With r2SCAN+D3, we obtain for LaNiO₂ [P4/mmm] a cell volume per atom of 13.0 Å³ per atom. With LAK, we obtain for W5Si3-type pentavanadium trisilicide a cell volume per atom of 13.3 Å³ per atom. In experiments on it, the volume is 13.21 Å³/atom (diffraction).